First-principles data

According to G0W0@r2SCAN, NaBaP3O9 (#19) (at the r2SCAN geometry) has a theoretical VBM–CBM gap of 9.26 eV.

According to revPBE+D3, CdI2-type MgI2 (P-3m1) has a theoretical VBM–CBM gap of 3.58 eV.

At the r2SCAN+D3 level, cubic double perovskite Ba2YbTaO6 shows a theoretical VBM–CBM gap of 0.89 eV.

According to HSE06+D3, the manganese niobium oxide Mn4Nb2O9 (#165) (remark: D3 may have made this false) has a theoretical VBM–CBM gap of 3.54 eV.

At the PBE+U level, the strontium manganese arsenide SrMn2As2 (#164) shows a theoretical VBM–CBM gap of 0.89 eV.

According to mBJ, cubic yttrium oxide (at the r2SCAN geometry) has a theoretical VBM–CBM gap of 5.98 eV. In experiments on it, the optical gap is 5.71 eV (cubic bixbyite, powder, diffuse reflectance).

At the GGA-PBEsol level, monazite-(Nd) (neodymium phosphate) (remark: 4f levels left out) shows a theoretical VBM–CBM gap of 5.75 eV.

At the r2SCAN0 level, thallium lead iodide (#63) shows a theoretical VBM–CBM gap of 3.70 eV. Experimentally, TlPbI3 (Cmcm) has a band gap of 2.25 eV (single crystal).

According to LC-ωPBE, SrMg3SiN4 (I41/a) (on the r2SCAN structure) has a theoretical VBM–CBM gap of 9.06 eV. Experimentally, SrMg3SiN4 (I41/a) has an optical gap of 3.9 eV (tetragonal, UCr4C4-type).

According to B3LYP, 2MC-Sb5O7I has a theoretical VBM–CBM gap of 3.91 eV. When Sb5O7I (P21/c) is measured, the optical gap is 3.3 eV (2MC, single crystal, 298 K, optical absorption edge).

According to LAK, TlAsSe2 (#14) (r2SCAN+rVV10 optimized structure) (remark: it relaxed far from the starting structure) has a theoretical VBM–CBM gap of 1.32 eV.

According to G0W0@r2SCAN+U with spin-orbit coupling, barium manganite (#186) (geometry: r2SCAN+U) has a theoretical VBM–CBM gap of 4.21 eV.

According to B3LYP, TiOCl (Pmmn) (remark: it relaxed far from the starting structure) has a theoretical VBM–CBM gap of 2.56 eV. Experimentally, it has a band gap of 2.0 eV (orthorhombic FeOCl type, optical spectroscopy).

According to B3LYP, chalcostibite CuSbS2 (Pnma) has a theoretical VBM–CBM gap of 1.79 eV. When CuSbS2 (Pnma) is measured, the band gap is 1.4 eV (powder, diffuse reflectance).

According to LC-ωPBE, demicheleite-(Br) (BiSBr) (Pnma) (on the r2SCAN+rVV10 structure) has a theoretical VBM–CBM gap of 7.11 eV. In the lab, it shows an optical gap of 1.96 eV (optical absorption).

At the GGA-PBE level, cesium tin iodide (#62) (remark: it relaxed far from the starting structure) shows a theoretical VBM–CBM gap of 0.83 eV.

According to MS2, VCl3 (R-3) has a theoretical VBM–CBM gap of 1.11 eV. Measurements on VCl3 (R-3) find a band gap of 2.08 eV (film, 1 layer, 4.3 K, scanning tunnelling spectroscopy).

According to GGA-PBEsol, scheelite-type SrMoO4 (I41/a) has a theoretical VBM–CBM gap of 3.72 eV.

According to B3LYP, zircon terbium vanadate (remark: 4f levels left out) has a theoretical VBM–CBM gap of 4.79 eV.

According to HSE, barium manganese fluoride (#36) has a theoretical VBM–CBM gap of 5.23 eV.

According to LAK, the rubidium lead bromide RbPb2Br5 (#140) (r2SCAN+rVV10 optimized structure) has a theoretical VBM–CBM gap of 3.61 eV. Experiment gives it an optical gap of 3.36 eV (tetragonal (NH4)Pb2Br5 type, powder, 300 K, diffuse reflectance UV-Vis).

At the r2SCAN+D3 level, Heusler Ru2TiSi shows a theoretical VBM–CBM gap of 0.08 eV. As measured, it has a band gap of 0.24 eV (polycrystal).

According to r2SCAN with spin-orbit coupling, Zn2P2S6 (C2/m) (on the r2SCAN+rVV10 structure) has a theoretical VBM–CBM gap of 2.53 eV. When Zn2P2S6 (C2/m) is measured, the band gap is 3.3 eV (optical absorption).

At the revPBE+D3 level, witherite (barium carbonate) (#62) shows a theoretical VBM–CBM gap of 4.60 eV.

At the HISS level, kesterite copper zinc germanium selenide (at the r2SCAN geometry) shows a theoretical VBM–CBM gap of 1.48 eV. As measured, Cu2ZnGeSe4 (I-4) has a band gap of 1.38 eV (powder, diffuse reflectance).

At the r²SCAN level, CuSO4·5H2O (#2) shows a theoretical VBM–CBM gap of 1.58 eV.

At the CAM-B3LYP level, CsCdInTe3 (C2/c) (on the r2SCAN+rVV10 structure) shows a theoretical VBM–CBM gap of 4.51 eV. When CsCdInTe3 (C2/c) is measured, the band gap is 1.78 eV (monoclinic).

At the r2SCAN0 level, triclinic copper tungstate (at the r2SCAN geometry) shows a theoretical VBM–CBM gap of 4.89 eV. In experiments on it, the band gap is 2.25 eV.

At the r2SCANh level, sodium hexatitanate (#12) (at the r2SCAN geometry) shows a theoretical VBM–CBM gap of 4.34 eV. As measured, it has a band gap of 3.5 eV (powder).

At the CAM-B3LYP level, cobalt diphosphide (#14) (at the r2SCAN geometry) shows a theoretical VBM–CBM gap of 3.06 eV. When CoP2 (P21/c) is measured, the band gap is 0.34 eV (powder, temperature dependence of resistivity).

According to B3LYP, the barium yttrium zinc oxide BaY2ZnO5 (#62) has a theoretical VBM–CBM gap of 5.15 eV.

At the HSE level, vacancy-ordered double perovskite cesium hexabromostannate (r2SCAN+rVV10 optimized structure) shows a theoretical VBM–CBM gap of 2.36 eV.